Simulation summary

Compound & Space group & Case & Functional & Remark & Average volume per atom [Å³ per atom] & measured \\
\hline
Mg-In compound Mg5In & Amm2, no. 38 & - & PET-OMAD-S (machine-learned potential) & - & 22.3 & - \\
Cd2Zn4Se3Te3 & P3m1 & - & DFT (LDA) & - & 26.7 & - \\
cadmium mercury zinc sulfide Cd2Hg3ZnS6 & Cm, no. 8 & at 4 GPa & DFT-PBEsol & - & 22.8 & - \\
Ta2MoRe & Fm-3m & - & DFT-PBEsol & - & 16.1 & - \\
Y6IrTeSe & P-62c, no. 190 & - & PET-MAD-S 1.6 (machine-learned potential) & - & 26.0 & - \\
TiMo3Se2Te6 & P3m1, no. 156 & - & rev-vdW-DF2 & - & 24.5 & - \\
NbCr8 & I4/mmm & - & DFT-r2SCAN & - & 12.0 & - \\
LaHO2 & P2_1/m, no. 11 & - & r2SCANh & - & 13.4 & - \\
scandium palladium antimonide ScPd2Sb & P6_3/mmc, no. 194 & - & DFT-r2SCAN & - & 18.6 & - \\
Ta2NbRe4 & C2/m & - & vdW-DF2 & - & 17.1 & - \\
strontium scandium aluminum selenide SrScAlSe4 & P4/nbm, no. 125 & - & DFT-PBEsol & - & 27.4 & - \\
molybdenum platinum palladium silicide MoPtPdSi3 & P4mm, no. 99 & at 20 GPa & MACE-MPA-0 (machine-learned potential) & - & 13.1 & - \\
silver lead tin oxide Ag2PbSnO4 & P-6m2, no. 187 & at 9 GPa & DFT-PBEsol & - & 15.2 & - \\
Sc2BC2 & I4/mmm & +1.5% biaxial strain in the (001) plane & DFT-r2SCAN & - & 12.2 & - \\
zirconium tungsten nitride Zr4WN5 & R-3m, no. 166 & - & DFT-r2SCAN & - & 11.6 & - \\
niobium selenide Nb3Se & Pm-3n, no. 223 & - & DFT-PBEsol & - & 16.5 & - \\
Nb-Mo-Pd compound Nb6MoPd & Cmmm, no. 65 & at 6 GPa & DFT-PBEsol & - & 16.3 & - \\
Y2IrPd3 & R-3m & at 8 GPa & DFT-PBEsol & - & 17.1 & - \\
TiPt2S2Se4 & P-3m1, no. 164 & +2% biaxial strain in the (0001) plane & r2SCAN+D3(BJ) & - & 21.0 & - \\
LiNbO3-type zinc metastannate & - & +1.2% uniaxial strain along [1-100] & rigid-ion Morse (force field) & - & 11.1 & - \\
Al4NAs3 & Pmm2 & - & BEEF-vdW & - & 19.6 & - \\
FeCuBi2O6 & R3 & - & PET-OMat-S (machine-learned potential) & not the ground state & 12.5 & - \\
IrO2 (iridium oxide) & P4_2/mnm, no. 136 & - & DFT-r2SCAN & - & 10.6 & volume = 10.68 Å³/atom (diffraction) \\
magnesium nickel silicide Mg2Ni2Si3 & C2/m, no. 12 & - & PET-OMAD-S (machine-learned potential) & - & 13.9 & - \\